Q: What does r²SCAN give for La2Cu in R-3m, No. 166?
A: The volume is 29.3 Å³/atom.

Q: What does r²SCAN give for hexagonal LiO in P63/mmc (+0.8% biaxial strain in the (0001) plane)?
A: The strain component in the direction normal to (0001) is -0.071 %.

Task: estimate the PBEsol result for magnesium metastannate (MgSnO3) in R32, No. 155.
Answer: lowest optical-branch frequency at the BZ center (negative for an imaginary mode) 193.9 cm-1, average lattice thermal conductivity at 300 K 11.69 W m⁻¹ K⁻¹, lattice thermal conductivity perpendicular to the c axis at 300 K 11.28 W m⁻¹ K⁻¹, c-axis κ_lat at 300 K 12.49 W m⁻¹ K⁻¹ and orientation-averaged phonon thermal conductivity at 300 K for isotopically pure material 11.94 W m⁻¹ K⁻¹
When MgSnO3 (phase not stated) is measured, the thermal conductivity is 0.0761 W/(cm K) (317.3 K, bulk density 5.18 g/cm3, water absorption 0.26%) and the thermal conductivity is 0.0808 W/(cm K) (321.7 K, bulk density 5.18 g/cm3, water absorption 0.26%).

Q: What does PET-OMAD-S (machine-learned potential) give for Cd3HgSSeTe2 in Cm, No. 8?
A: The formation energy is -0.38 eV per atom.

Q: What does PET-OMAD-S (machine-learned potential) give for TaRu2Ti in Fm-3m, No. 225?
A: The longitudinal sound speed in the polycrystalline material is 5.261 km s⁻¹, the polycrystalline shear wave velocity is 2.522 km s⁻¹ and the elastic Debye temperature θD is 343.6 K.

Task: estimate the PET-OMat-S (machine-learned potential) result for InAuAs2 in P2/m, No. 10.
Answer: Hill-averaged shear modulus GH 18.66 GPa, E_Hill 48.71 GPa, ν (Hill average) 0.305, longitudinal sound speed in the polycrystalline material 2.846 km s⁻¹, polycrystalline shear wave velocity 1.506 km s⁻¹ and elastic Debye temperature θD 175.5 K

Task: estimate the PET-OMAD-S+D3(BJ) (machine-learned potential) result for In2STeSe in Cc.
Answer: Hill-averaged shear modulus GH 17.59 GPa, E_Hill 44.70 GPa, maximum zone-centre phonon frequency ω_max of the modelled cell 329.3 cm-1, energy relative to the composition-weighted average of In2STe2 and In2SSe2 in their Imm2 forms 1.503 meV atom⁻¹, ν (Hill average) 0.270 and longitudinal sound speed in the polycrystalline material 3.162 km s⁻¹

Q: What does r²SCAN give for MgGa2PbN4 in I-42m (on the lattice of MgGa2SnN4)?
A: The theoretical band gap Eg is 1.07 eV.

Q: What does HSE06 give for CsAg2Cl2I in P21/m, No. 11?
A: The theoretical band gap Eg is 3.42 eV.

Q: What does PBEsol give for CaSiAs2 in I-42d, No. 122 (remark: without LO-TO splitting)?
A: The highest-frequency Γ mode without LO–TO splitting is 412 cm-1.

Q: What does r²SCAN give for In4Cu4BiSb3 in P-43m, No. 215 (remark: doubtful)?
A: The density of states within about 0.4 eV of the Fermi energy is 0.460 states/eV per atom.

Q: What does LDA give for fluorite hafnium(IV) oxide?
A: The volume is 10.3 Å³/atom.
In the lab, it shows a volume of 11.15 Å³/atom (diffraction).

Q: What does AM05 give for BaCaBeSb2 in Cmc21, No. 36?
A: The volume is 29.2 Å³/atom.

Task: estimate the PBEsol result for MnCo3Se4 in P-43m, No. 215.
Answer: volume 17.5 Å³/atom

Q: What does PBEsol give for Rb2I2BrCl in Cm (+3.38% shear strain between [001] and [010])?
A: The strain-induced change in total energy is 1.277 meV atom⁻¹ and the stress in shear is 0.289 GPa.

Q: What does r²SCAN give for Sc4BiSb3 in Cmmm, No. 65?
A: The volume is 25.9 Å³/atom.